Simulation summary

Sc₂IrCo (Fm-3m); r2SCAN; calculated band-gap energy: 0.00 eV
Pd₃In₂Sn₃ (R-3m), external pressure of 20 GPa; r2SCAN; volume: 17.4 A^3/atom
BaMgO₂ (P4/mmm); r2SCAN; heat of formation: -2.19 eV/atom
La₂MnAlO₆ (P4/mmm); LAK; total magnetic moment per atom: 0.40 μB per atom
LaWN₃ (C2/m); HSE06; heat of formation: -0.95 eV/atom
Ru21B6Sn2 (Fm-3m); r2SCAN; volume: 12.5 A^3/atom
Sr₂Co₄CuSb₃ (P-4m2); PBEsol+DMFT; largest screened d-shell local moment in the paramagnetic phase: 0.800 μB; largest instantaneous d-shell magnetic moment: 1.515 μB; m*/m_band: 2.070
Mo₂Co₃Pt₂Ni (I-4m2); PET-OMat-S (machine-learned potential); incompressibility: 231 GPa
Sr₄Ti₄O₁₁ (Amm2); v2-sregTM; calculated band-gap energy: 0.00 eV
corundum-type Ga₂O₃, applied [11-20]–[1-100] shear of +6.75%; HSE06+BSE; spectral reflectance at 589 nm: 12.58 %; RI at 589 nm: 2.099 [measured: Ga2O3 (R-3c): refractive index 2.01 (film, 269 nm, at 633 nm, spectroscopic ellipsometry)]
TaTi₂Si₂C₅ (P3m1); AM05; heat of formation: 0.01 eV/atom
MnSn₂ (I4/mcm), biaxial ε∥ = +2.4%, (110) plane; mBEEF; D(E) averaged from about 0.2 eV below to about 0.2 eV above EF: 0.633 states/eV per atom; spin polarisation in the vicinity of the Fermi level: -35.65 %; maximum local spin moment: 3.791 μB [measured: unstrained MnSn2 (tetragonal, I4/mcm): ordered moment 2.3 μB (for Mn, neutron diffraction)]
SOI2 (P21/m), on the lattice of SOBr2; r2SCAN+D4; effective mass of electrons: 1.22 m_0
CSe₂ (P4₂/mnm); rVV10; polycrystalline shear modulus in the Voigt-Reuss-Hill approximation: 2.14 GPa; Hill-averaged Young's modulus: 5.88 GPa; elastic constant C11: 8.41 GPa; elastic constant C12: 7.07 GPa; elastic constant C13: 7.88 GPa
WMo₅ (P-3m1); TM; D(E) averaged from about 0.2 eV below to about 0.2 eV above EF: 0.601 states/eV per atom
PbZn₄S₃Se₂ (C2/m); r2SCAN; heat of formation: -0.60 eV/atom
FeIr₄In₃ (P4/mmm), under biaxial strain of +2.4% in the (001) plane, other dimensions fixed; PBEsol; average nearest-neighbor distance: 2.763 angstrom; shortest Ir–neighbor distance in the first coordination shell: 2.732 angstrom; longest Ir bond length in the first coordination shell: 3.055 angstrom
Co₄P₆N₁₂S (I-43m); HSE06 (remark: not the ground state); total magnetic moment per atom: 0.52 μB per atom
Ta₄Al₂CN (P-3m1); PBEsol; volume: 13.9 A^3/atom
Ca₃PbSn₂O₉ (P-3m1); r2SCAN; heat of formation: -2.13 eV/atom
Ca₂Nb₂SnGe (Cmcm), +1% strain along [010], no Poisson relaxation; r2SCAN; average nearest-neighbor distance: 2.904 angstrom; shortest Sn–neighbor distance in the first coordination shell: 2.933 angstrom; longest Sn bond length in the first coordination shell: 3.414 angstrom
KNiO₆I (P312), +2.4% axial strain in the [0001] direction; r2SCAN (remark: doubtful: two programs disagree under PBEsol); effective mass of electrons: 4.18 m_0
Sn₃O₄ (P2₁/c), biaxial ε∥ = -3%, (100) plane; r2SCAN+rVV10; volume: 15.5 A^3/atom
LiFeO₃ (R-3); PBEsol; calculated band-gap energy: 0.75 eV